First-principles data

KBiHf2O6 (space group P4mm); SOGGA11; lowest zone-centre optic mode frequency (negative when imaginary): 19.63 cm⁻¹; ⟨ε_∞⟩: 4.516; static refractive index n(0) averaged over directions: 2.125; signed birefringence (n_ε − n_ω): 0.007
HfSn2Se6 (space group C2/m); vdW-DF-cx; formation energy: -0.66 eV per atom
Fe6ZnSi (space group P4/mmm); HSE06; formation energy: -0.04 eV per atom
BaPdInAl2 (space group I4mm); rev-vdW-DF2; formation energy: -0.53 eV per atom
ScZrRuCo (space group F-43m), on the lattice of ScZrRuIr; r2SCAN+rVV10; spin polarization near the Fermi level: 14.92 %; highest spin moment of any atom: 1.273 Bohr magnetons
Ba4NiPt (space group P2/m); MGGAC; density of electronic states g(E) within roughly 0.4 eV on either side of the Fermi level: 0.689 states/eV per atom
WNbCSi (space group Pmm2); PET-MAD-S 1.6 (machine-learned potential); formation energy: -0.12 eV per atom
TaCu (space group P4/mmm); r2SCAN+rVV10; density of electronic states g(E) within roughly 0.2 eV on either side of the Fermi level: 0.827 states/eV per atom; average v_F: 5.177 10⁵ m/s
Cs2GaScO4 (space group P2/m); HSE06; calculated minimum vertical band gap: 3.696 eV; directionally averaged hole effective mass (harmonic mean): 0.932 m_0; G_Hill: 45.60 GPa; Young's modulus E in the Hill approximation: 119.5 GPa; Poisson's ratio (Hill): 0.311; polycrystalline longitudinal sound velocity: 5.251 km s⁻¹
LaFBr2 (space group P6_3/mmc), on the lattice of LaFI2; HSE06+D3; calculated energy band gap: 5.39 eV
ordered ZnS0.4Te0.6 (space group R3m); r2SCAN; directionally averaged hole effective mass (harmonic mean): 0.278 m_0
NiAs-type NbS (space group P6_3/mmc); PBEsol; e-ph resistivity at 300 K (I ∥ ab): 34.74 μΩ-cm; phonon-limited resistivity along the c axis at 300 K: 33.29 μΩ-cm; λ_ep: 1.092; electron mean free path (EMFP) at 300 K: 2.472 nm
CdZn8 (space group I4/mmm); PBEsol; density of electronic states g(E) within roughly 0.2 eV on either side of the Fermi level: 0.324 states/eV per atom
Sr2CrNbO6 (space group C2/m), +3% uniaxial strain along [010]; r2SCAN (remark: not the ground state); calculated energy band gap: 1.58 eV [expt.: unstrained Sr2CrNbO6 (Fm-3m): band gap 2.36 eV (diffuse reflectance)]
Hf3CuAl3Si2 (space group P-62m); MACE-MPA-0 (machine-learned potential) (remark: without LO-TO splitting); highest-frequency Γ mode without LO–TO splitting: 363 cm⁻¹
Ba2Cu2CoO2S2 (space group I4/mmm), at 6 GPa; HSE06; calculated energy band gap: 0.00 eV
CaMgS2O8 (space group P-3m1); HSE06; calculated energy band gap: 7.84 eV
cubic BaTiO3 (space group Pm-3m); rigid-ion Morse (force field); highest zone-center phonon frequency of the computed cell: 771.9 cm⁻¹
Ta10ZrV (space group C2/m); PET-OMat-S (machine-learned potential); incompressibility: 170 GPa
SbSI (space group C2/m); rVV10 (remark: without LO-TO splitting); highest-frequency Γ mode without LO–TO splitting: 290 cm⁻¹
EuOH (space group R-3m), -4.5% biaxial strain in the (0001) plane; optPBE-vdW; highest spin moment of any atom: 6.058 Bohr magnetons; energy relative to the unstrained structure: 41.37 meV per atom; average in-plane normal stress (+ tensile, − compressive): -11.03 GPa
MgScPtAu (space group F-43m); LDA; average volume per atom: 16.6 Å³/atom
Zr2Ti3Al (space group R-3m); SevenNet-0 (machine-learned potential); formation energy: -0.16 eV per atom
YSeF (space group P6_3mc); HSE06; calculated minimum vertical band gap: 3.752 eV